| formula | symmetry | system | method | remark | result | experiment |
|---|---|---|---|---|---|---|
| chalcopyrite AgFeSe2 | - | - | r²SCAN+rVV10 | - | volume per atom 23.6 Å^3/atom | - |
| BSb | F-43m | r2SCAN-optimized structure | r²SCAN's gap plus its shift to 300 K, by r²SCAN's harmonic phonons, and in part a learned potential's expansion of a structure that it relaxed and DFT didn't | - | calculated VBM–CBM gap 0.76 eV | - |
| C15 Fe2Zr | - | - | HSE06+D3 | - | total magnetic moment per atom 1.31 μ_B/atom | saturation moment per atom = 1.153 μB (single crystal, 4.2 K, saturation magnetization) |
| tetragonal InSe2Tl | - | - | optB88-vdW | - | rigidity modulus μ of the isotropic aggregate 13.7 GPa; orientation-averaged Young's modulus 35.3 GPa; orientation-averaged Poisson's ratio 0.290; c11 42.9 GPa; c12 17.6 GPa; c13 15.9 GPa | C11 = 42.11 GPa (single crystal, ultrasonic pulse-echo overlap), C12 = 12.59 GPa (single crystal, ultrasonic pulse-echo overlap), C13 = 8.93 GPa (single crystal, ultrasonic pulse-echo overlap) |
| B6P | R-3m | r2SCAN-optimized structure | QSGW with the vertex | - | calculated min. direct gap 3.80 eV | - |
| cubic Cl3CsPb | Pm-3m | - | PBE0 | - | a-axis length 5.705 angstrom | a = 5.605 Å (cubic) |
| antifluorite Na2Se | - | - | r²SCANh | - | volume per atom 26.0 Å^3/atom | volume = 26.31 Å³/atom (diffraction) |
| delafossite LaCuO2 | R-3m | - | DFT-PBEsol | - | maximum Gamma-point phonon wavenumber with the LO-TO correction 695 cm⁻¹ | - |
| defect chalcopyrite ZnGa2Se4 | I-4 | on the r2SCAN structure | QSGW | - | calculated min. direct gap 3.35 eV | band gap = 2.2 eV (defect chalcopyrite, 298 K, approximate) |
| K2CrO4 | Pnma | - | optB86b-vdW | - | a-axis length 7.631 angstrom; cell parameter along the b axis 5.840 angstrom; c 10.322 angstrom | a = 7.663, b = 5.922, c = 10.388 Å (diffraction, on the paper's own axes) |
| scheelite-type GeO4Zr | - | - | rev-vdW-DF2 | - | calculated min. direct gap 3.97 eV | - |
| tetragonal C2Ce | - | - | PBE0 | in its own antiferromagnetic order | total magnetic moment per atom 0.00 μ_B/atom | - |